DFT-LDA run on HfVTiO6 (space group P3m1) finished: density = 7.463 g/cm³, mean distance to the nearest neighbour = 2.018 Å, lattice constant a = 3.418 Å, lattice constant c = 8.210 Å, mean distance from the V site to its 8 nearest neighbours = 2.036 Å
DFT-LDA run on cubic ordered HgTe0.75Se0.25 (space group P-43m, #215), uniaxially strained by +1.6% along [110] finished: density = 8.111 g/cm³, mean distance to the nearest neighbour = 2.716 Å, shortest distance from Se to its first shell of neighbours = 2.672 Å, longest distance from Se to its first shell of neighbours = 2.677 Å, mean transverse strain = -0.592 %
DFT (PBEsol) run on NiAs-type chromium antimonide finished: density = 7.466 g/cm³, mean distance to the nearest neighbour = 2.691 Å, lattice constant a = 3.947 Å, lattice constant c = 5.729 Å, mean distance from the Sb site to its 6 nearest neighbours = 2.691 Å [experimental value: density 7.11 g/cm³, a = 4.11 Å (NiAs type)]
DFT (PBE) run on tetragonal Sr2RuSnO6 (space group P4/mbm, #127) finished: density = 6.235 g/cm³, mean distance to the nearest neighbour = 2.145 Å, lattice constant a = 5.611 Å, lattice constant c = 8.308 Å
rev-vdW-DF2 run on trigonal Ge2SbGaSe5 (space group P3m1, #156) finished: density = 5.732 g/cm³, mean distance to the nearest neighbour = 2.736 Å, lattice constant a = 3.936 Å, lattice constant c = 15.79 Å, mean distance from the Se site to its first shell of neighbours = 2.800 Å
DFT (PBE) run on orthorhombic TeMoO6 (space group Cmmm, #65) finished: density = 4.412 g/cm³, mean distance to the nearest neighbour = 1.908 Å, lattice constant a = 7.374 Å, lattice constant b = 12.80 Å, lattice constant c = 7.644 Å, mean distance from the Te site to its 6 nearest neighbours = 1.933 Å
DFT (PBE) run on trigonal ScAl2BAs4 (space group P3m1, #156) finished: density = 3.810 g/cm³, mean distance to the nearest neighbour = 2.355 Å, lattice constant a = 3.903 Å, lattice constant c = 13.53 Å, mean distance from the As site to its first shell of neighbours = 2.416 Å
DFT (r2SCAN) run on tetragonal BaTiO3 (space group P4mm) finished: density = 5.967 g/cm³, mean distance to the nearest neighbour = 2.085 Å, lattice constant a = 3.972 Å, lattice constant c = 4.113 Å [experimental value: density 6 g/cm³ (perovskite, approximate), a = 3.992, c = 4.027 Å (powder, 295 K, XRD peak positions)]
DFT (r2SCAN) run on MnSeO4 (space group Cmcm), no spin finished: density = 4.793 g/cm³, mean distance to the nearest neighbour = 1.757 Å [experimental value: MnSeO4 (α, NiSO4 type, Cmcm): density 4.311 g/cm³ (X-ray density)]
DFT (PBEsol) run on tetragonal CoIrAl2 (space group P4/mmm, #123) finished: density = 10.25 g/cm³, mean distance to the nearest neighbour = 2.498 Å, lattice constant a = 2.921 Å, lattice constant c = 5.795 Å, mean distance from the Ir site to its 12 nearest neighbours = 2.687 Å
DFT (PBEsol) run on trigonal Cd2ZnS3 (space group P3m1, #156) finished: density = 4.673 g/cm³, mean distance to the nearest neighbour = 2.421 Å, lattice constant a = 4.000 Å, lattice constant c = 9.909 Å, mean distance from the S site to its 4 nearest neighbours = 2.461 Å
DFT (PBE) run on hexagonal CaAgAs (space group P6_3/mmc, #194) finished: density = 5.387 g/cm³, mean distance to the nearest neighbour = 2.814 Å, lattice constant a = 4.494 Å, lattice constant c = 7.856 Å, mean distance from the Ca site to its 12 nearest neighbours = 3.254 Å